First-principles data

When Sc4GeO8 (C2/m, No. 12) is calculated with DFT-r2SCAN, the ⟨ε∞⟩ is 4.080 and the direction-averaged n(0) is 2.020.

When Al2SiS (I-42d, No. 122) (+2% uniaxial deformation along [100]) is calculated with DFT-PBEsol, the computed smallest valence-to-conduction band gap at the same k-point is 1.360 eV.

When Sc2InAlN4 (P4mm, No. 99) is calculated with DFT-PBEsol (remark: doubtful: the gap is so narrow that the bands may be crossed or inverted), the computed smallest valence-to-conduction band gap at the same k-point is 0.357 eV.

When Na2Mg2PBi (P4mm, No. 99) is calculated with B3PW91, the computed band gap is 1.48 eV.

We ran DFT-PBEsol on YAlN2 (P3m1, No. 156) and found that its electron effective mass m* is 0.25 m0.

We ran DFT (LDA) on MoNiGe2 (P4mm, No. 99) (at the lattice parameters of MoNiCu2) and found that its average band velocity magnitude at EF is 4.295 10⁵ m/s.

When TeSbI (P3m1, No. 156) is calculated with PET-MAD-S 1.6+D3(BJ) (machine-learned potential), the volume per atom is 36.1 Å³ per atom. Experimentally, TeSbI (C2/m) has a volume of 34.63 Å³/atom (diffraction).

When Cu2In (C2/c, No. 15) ((010) plane strained biaxially by +1.2%) is calculated with CHGNet 0.3.0 (machine-learned potential) (remark: without LO-TO splitting), the highest phonon wavenumber at q = 0 (without LO–TO splitting) is 158 cm⁻¹.

When Ag2InGaO4 (R-3m, No. 166) ((2,2) superlattice) is calculated with DFT-r2SCAN, the volume per atom is 13.3 Å³ per atom.

We ran N12 on PtAg5 (Cmmm, No. 65) and found that its formation energy from the elements is -0.01 eV atom⁻¹.

When Ag2CuTaTe4 (P-42m, No. 111) (pressurized to 6 GPa) is calculated with vdW-DF2, the volume per atom is 28.3 Å³ per atom.

We ran DFT-PBEsol on KNa2TlBr3Cl (Pm, No. 6) and found that its volume per atom is 29.4 Å³ per atom.

When ScInCdSe3 (Cmcm) is calculated with DFT-HSE06 (remark: doubtful: this method may have relaxed the cell to another structure than the given one), the computed band gap is 1.88 eV.

We ran PET-OMat-S (machine-learned potential) on BaAuP (I41md, No. 109) and found that its K0 is 61 GPa.

When PbHgSe2 (R3m, No. 160) is calculated with r²SCAN+rVV10 (remark: without LO-TO splitting), the highest phonon wavenumber at q = 0 (without LO–TO splitting) is 172 cm⁻¹.

When NaLaVO4 (P4/nmm, No. 129) is calculated with TASK (remark: not the ground state), the DOS near EF (about ±0.4 eV) is 0.274 states/eV per atom, the spin polarization P close to the Fermi level is 99.98 % and the highest spin magnetic moment among all atomic sites is 1.066 μ_B.

When Ca4AuGa (P4/mmm) is calculated with DFT-r2SCAN, the formation energy from the elements is -0.47 eV atom⁻¹.

We ran rMS-RPBEl on InAlPAs (Pmm2) and found that its computed band gap is 1.08 eV.

When Hf3Co2In3 (P-62m) is calculated with DFT-HSE06, the computed band gap is 0.00 eV.

When Ba2AuO3 (Immm, No. 71) is calculated with DFT (LDA), the volume per atom is 17.5 Å³ per atom.

When Ag3VSSe3 (R3m, No. 160) is calculated with DFT-HSE06 (remark: without LO-TO splitting), the highest phonon wavenumber at q = 0 (without LO–TO splitting) is 414 cm⁻¹.

We ran DFT (LDA) on MoS3 (Imma, No. 74) and found that its volume per atom is 18.0 Å³ per atom.

We ran DFT-HSE06 on SnTe (Pnma, No. 62) ((100) plane strained biaxially by -3%) and found that its DOS near EF (about ±0.2 eV) is 0.044 states/eV per atom.

We ran vdW-DF-cx on In4SSe (C2/m, No. 12) and found that its computed band gap is 0.00 eV.

We ran DFT-HSE06 on LiAgAl2Te4 (I-4, No. 82) and found that its computed smallest valence-to-conduction band gap at the same k-point is 2.720 eV.

When Nb4AuAlC2 (P-6m2) is calculated with PET-MAD-S 1.6 (machine-learned potential), the volume per atom is 14.7 Å³ per atom.

When Ga3AlP2As2 (R3m, No. 160) ((11-20) plane strained biaxially by +2%) is calculated with DFT-PBEsol, the softest optical mode frequency at q = 0 (negative if unstable) is 54.46 cm⁻¹.

When CuCrO2 (Cmcm, No. 63) (+1.5% uniaxial deformation along [100]) is calculated with optPBE-vdW, the magnetic moment per atom is 0.00 Bohr magnetons per atom.

We ran DFT-r2SCAN on V2MoCr (Fm-3m, No. 225) (-0.75% uniaxial deformation along [110]) and found that its density is 7.840 g/cc, its average distance from each atom to its closest neighbor is 2.569 Å, its d_min(V–first shell) is 2.568 Å and its longest V–neighbour distance in the first coordination sphere is 2.593 Å.

We ran PET-OMAD-S (machine-learned potential) on CsAlSe3 (Cc, No. 9) ((001) plane strained biaxially by -0.8%) (remark: without LO-TO splitting) and found that its highest phonon wavenumber at q = 0 (without LO–TO splitting) is 392 cm⁻¹.

We ran DFT-r2SCAN on Ba3Cu2AgO6 (C2/m, No. 12) and found that its average distance from Cu to its 4 nearest neighbors is 1.951 Å and its average distance from Ag to its 4 nearest neighbors is 2.226 Å.

When YZr2Ni2 (I4/mmm, No. 139) is calculated with N12, the volume per atom is 19.6 Å³ per atom.